First-principles data

Task: estimate the MACE-MPA-0 (machine-learned potential) result for the point defect Cu_Cd (site 1 of 4) in Cd6SSe5 in No. 146 (1-in-12 replacement).
Answer: substitution energy 1.09 eV

Q: What does DFT (r2SCAN) give for a neutral Rh-on-Mn antisite in MnRh2O4 in Fd-3m (28-atom cell)?
A: The total spin magnetic moment of the cell is 2 μB and the maximum local spin moment is 4.369 μB.

Task: estimate the DFT (r2SCAN) result for Mn3Ir(0001) surface in No. 194 (film 6.1 angstroms in thickness) (remark: doubtful).
Answer: DOS within ~0.2 eV of EF 1.659 states/eV per atom

Task: estimate the DFT-LDA result for Sn3PbSSe2Te in No. 47.
Answer: highest zone-center phonon frequency of the computed cell 160.4 cm-1

Q: What does DFT-LDA give for a (10-10) slab of Rb2SnF6 (rubidium hexafluorostannate) in No. 164 (film 10.7 angstroms in thickness)?
A: The VBM depth below vacuum is 7.53 eV.

Task: estimate the DFT (PBE) result for the neutral point defect v_Sc in ScGaN2 in No. 166 (28-atom cell, chemical potentials of the pure elements).
Answer: defect formation enthalpy ΔHf 8.15 eV

Q: What does DFT (r2SCAN) give for a sheet of ZnPbCl6?
A: The harmonic average of the effective mass of holes over crystal directions is 3.797 mₑ.

Task: estimate the DFT (PBEsol) result for Zn3S2Se(11-20) surface in No. 156 (film 7.7 angstroms in thickness).
Answer: mean nearest-neighbor separation 2.290 Å, film thickness measured between the outermost atomic centers 6.439 Å and separation of the closest pair of atoms 2.250 Å

Q: What does DFT (PBEsol) give for Si2CN4(100) surface in No. 41 (film 5.5 angstroms in thickness)?
A: The mean nearest-neighbor separation is 1.468 Å, the film thickness measured between the outermost atomic centers is 4.217 Å and the separation of the closest pair of atoms is 1.199 Å.

Task: estimate the MACE-MPA-0+D3(BJ) (machine-learned potential) result for ZnCdP2O7 in C2.
Answer: bulk modulus K 119 GPa

Q: What does LAK give for a (010) slab of ZrTiO4 (zirconium titanate) in No. 18 (film 10.3 angstroms in thickness)?
A: The VBM depth below vacuum is 7.11 eV.

Task: estimate the WC result for Li3PS2Se2 in No. 113 (remark: doubtful: it includes the strain energy of another functional's geometry).
Answer: enthalpy of formation -0.84 eV atom⁻¹

Q: What does DFT (PBE) give for the neutral point defect v_I in RbKBrI in No. 123 (32-atom cell, chemical potentials of the pure elements)?
A: The defect formation enthalpy ΔHf is 3.62 eV.

Q: What does MACE-MPA-0 (machine-learned potential) give for RbK2AuO in No. 123?
A: The shear modulus (VRH average) is 10.45 GPa, the Young's modulus (Voigt–Reuss–Hill average) is 25.78 GPa, the highest zone-center phonon frequency of the computed cell is 199.4 cm-1, the Poisson's ratio (Hill) is 0.234, the longitudinal sound speed in the polycrystalline material is 2.728 km s⁻¹ and the isotropic aggregate VS is 1.607 km s⁻¹.

Task: estimate the MACE-MPA-0+D3(BJ) (machine-learned potential) result for Bi2Te3 in R-3m.
Answer: mean atomic volume 33.9 Å3/atom
In the lab, it shows a volume of 33.95 Å³/atom (diffraction).

Q: What does DFT (PBEsol) give for the neutral point defect v_Te (site 3 of 4) in BiSbSeTe2 in No. 1 (calculated in a cell of 30 atoms)?
A: The mean outward relaxation of the nearest neighbours around the defect is -0.083 Å and the max. displacement of host atoms is 0.327 Å.